Computed values

When SrAg$_2$GeS$_4$ (space group Pmn2$_1$, No. 31) (-1.5% equibiaxial strain in (100)) is calculated with DFT (PBEsol), the hole conductivity effective mass (directional harmonic mean) is 0.827 mₑ, the strain energy is 1.187 meV per atom and the average in-plane normal stress (+ tensile, − compressive) is -0.500 GPa.
When LiMnAu$_2$ (space group Fm-3m, No. 225) is calculated with DFT (r2SCAN), the E$_f$ is -0.4 eV per atom.
When V$_3$FeN (space group Cmcm, No. 63) is calculated with DFT (r2SCAN), the ρ is 6.780 g/cc, the average nearest-neighbor distance is 2.067 Å, the lattice parameter a is 2.832 Å, the cell parameter along the b axis is 9.988 Å, the c lattice constant is 7.713 Å and the ⟨d⟩ from the Fe site to its 8 NNs is 2.450 Å.
We ran PET-OMat-S (machine-learned potential) on InGa6N7 (space group R3m) (remark: without LO-TO splitting) and found that its highest Γ-point phonon frequency is 691 cm^-1.
When CO2 (space group Pnma) (at 0.5 GPa) is calculated with DFT (LDA), the conduction-band effective mass is 0.99 mₑ.
We ran GW (G0W0 from r2SCAN) on RbYIn$_2$Cl$_6$ (space group R3, No. 146) and found that its calculated E$_g$^dir is 6.168 eV.
When TaRh2 (space group Immm) is calculated with DFT (PBEsol), the average volume per atom is 15 Å³ per atom.
We ran HSEsol on Cs$_3$MoO$_3$H$_3$ (space group R3, No. 146) (constrained to the Cs$_3$MoO$_3$F$_3$ lattice) and found that its calculated electronic band gap is 3.9 eV.
We ran r2SCAN+D3(BJ) on C$_2$H$_6$Br$_5$SeTa (space group Cmc2$_1$, No. 36) and found that its largest H–ligand distance in the first coordination shell is 1.088 Å.
When GdNiO$_2$ (space group R-3m, No. 166) is calculated with PBEsol+SOC, the electronic DOS in a window of about ±0.2 eV centered on the Fermi energy is 1.249 states/eV per atom, the maximum spin magnetic moment on a single atom is 6.699 Bohr magnetons and the maximum absolute site-resolved orbital moment m$_{orb}$ is 0.184 Bohr magnetons.
We ran PBE0 on BaLaAgSe$_3$ (space group P2$_1$/m, No. 11) and found that its calculated E$_g$^dir is 2.648 eV and its optical transition energy (median) is 6.829 eV.
We ran rev-vdW-DF2 on Ti$_3$SSe$_2$Te$_3$ (space group P3m1, No. 156) and found that its electronic DOS in a window of about ±0.2 eV centered on the Fermi energy is 0.469 states/eV per atom.
When Ge2H12B2N2 (space group P21/c) is calculated with r2SCAN+rVV10 (remark: doubtful), the average volume per atom is 9 Å³ per atom.
We ran hybrid DFT (HSE06) on CsBaBi (space group P4/nmm, No. 129) (under an applied pressure of 3 GPa) and found that its calculated E$_g$^dir is 1.416 eV, its arithmetic mean of the Voigt and Reuss shear moduli is 5.37 GPa, its isotropic Young's modulus in the Voigt–Reuss–Hill (VRH) scheme is 14.91 GPa, its C11 is 30.89 GPa, its C12 is 14.88 GPa and its C13 is 19.33 GPa.
When SrRu$_2$Sn$_2$ (space group I4/mmm, No. 139) is calculated with hybrid DFT (HSE06) (remark: doubtful: it includes the strain energy of another functional's geometry), the E$_f$ is -0.3 eV per atom.
When TaTiW$_2$Mo$_2$ (space group I4/mmm, No. 139) is calculated with DFT (PBEsol), the electronic DOS in a window of about ±0.4 eV centered on the Fermi energy is 0.777 states/eV per atom.
We ran DFT (PBEsol) on AuSnSb (space group F-43m, No. 216) (remark: doubtful) and found that its electronic DOS in a window of about ±0.2 eV centered on the Fermi energy is 0.315 states/eV per atom.
We ran DFT (PBEsol) on ScPtAuCu (space group Pmmm) and found that its E$_f$ is -0.6 eV per atom.
We ran DFT (PBEsol) on Na$_2$AlF$_5$ (space group Immm, No. 71) and found that its E$_f$ is -3.2 eV per atom.
When RbGeBi (space group P6$_3$mc, No. 186) is calculated with SevenNet-0 (machine-learned potential), the arithmetic mean of the Voigt and Reuss shear moduli is 7.96 GPa, the isotropic Young's modulus in the Voigt–Reuss–Hill (VRH) scheme is 20.57 GPa, the C11 is 28.42 GPa, the C12 is 12.58 GPa, the C13 is 9.57 GPa and the C33 is 28.25 GPa.
We ran rev-vdW-DF2 on MoSeTe (space group Pm) (-1% biaxial strain in the (001) plane) and found that its average volume per atom is 23 Å³ per atom.
When Zr$_2$TaS$_5$Te (space group Cm, No. 8) is calculated with rVV10 (remark: doubtful), the electronic DOS in a window of about ±0.2 eV centered on the Fermi energy is 0.466 states/eV per atom.
When Cd$_4$SnSe$_5$ (space group I4/mmm, No. 139) is calculated with DFT (r2SCAN), the average volume per atom is 24 Å³ per atom.
When Ga$_2$Al$_2$PAs$_3$ (space group P3m1, No. 156) ([0001] axis strained uniaxially by +1%) is calculated with DFT (r2SCAN), the hole conductivity effective mass (directional harmonic mean) is 0.230 mₑ, the strain energy is 1.083 meV per atom and the longitudinal stress in uniaxial tension (+) or compression (−) is 1.558 GPa.
We ran PET-MAD-S 1.6 (machine-learned potential) on Au$_3$Cu (space group Pm-3m, No. 221) (-1% equibiaxial strain in (111)) and found that its average volume per atom is 16 Å³ per atom. When unstrained Au3Cu (Pm-3m) is measured, the volume is 17.07 Å³/atom (diffraction).
We ran SCAN on L12 NbRu$_3$ (space group Pm-3m, No. 221) ([110] axis strained uniaxially by +1.2%) and found that its electronic DOS in a window of about ±0.2 eV centered on the Fermi energy is 1.088 states/eV per atom and its mean Fermi speed is 4.808 10⁵ m/s.
When V$_3$NbRu$_2$ (space group P4/mmm, No. 123) is calculated with SevenNet-l3i5 (machine-learned potential), the E$_f$ is -0.2 eV per atom.
When Nb$_5$W$_4$Co (space group P4/mmm, No. 123) is calculated with AM05, the electronic DOS in a window of about ±0.2 eV centered on the Fermi energy is 0.746 states/eV per atom.
We ran vdW-DF3-opt2 on GeSi$_{10}$C$_5$ (space group P3m1, No. 156) (under an applied pressure of 16 GPa) and found that its electronic DOS in a window of about ±0.4 eV centered on the Fermi energy is 0.256 states/eV per atom.
We ran hybrid DFT (HSE06) on ZrCuSi (space group P6$_3$/mmc, No. 194) and found that its electronic DOS in a window of about ±0.2 eV centered on the Fermi energy is 0.300 states/eV per atom.
We ran MS0 on Ni$_3$Co$_4$Al (space group P4/mmm, No. 123) and found that its net magnetic moment μ is 1.1 μ_B/atom.
We ran PET-OMAD-S (machine-learned potential) on Rh2Pd3Pt3 (space group C222) and found that its average volume per atom is 14 Å³ per atom.